{"compound": "ilmenite SnZnO3", "system": "P atom occupying a Zn lattice site (P_Zn), P doping level: 25%", "method": "PBEsol", "calculated widest band gap in the vicinity of the Fermi level [eV]": 0.561, "calculated ε(lowest unoccupied) − ε(highest occupied) [eV]": 0.000, "lab value": "undoped SnZnO3 (R-3): optical gap = 3.7 eV (at an unstated temperature, by optical absorption)"}
{"compound": "alpha-Ga4GeO8", "space_group": "C2/m", "system": "Cd substituting for Ga (6-fold site), 1 in 8", "method": "r2SCAN", "calculated widest band gap in the vicinity of the Fermi level [eV]": 2.193, "calculated ε(lowest unoccupied) − ε(highest occupied) [eV]": 0.027}
{"compound": "Au2PtMg3 (110)", "space_group": "#123", "system": "9.0 Å slab", "method": "LDA", "workfunction [eV]": 4.35}
{"compound": "Ni5Pd2Fe2", "space_group": "#12", "method": "EAM (force field)", "θD from elastic constants [K]": 342.4}